Computed values

## hexagonal LiO
DFT-r2SCAN results
cell volume per atom: 7.9 Å^3/atom
experiment: volume = 8.37 Å³/atom (diffraction)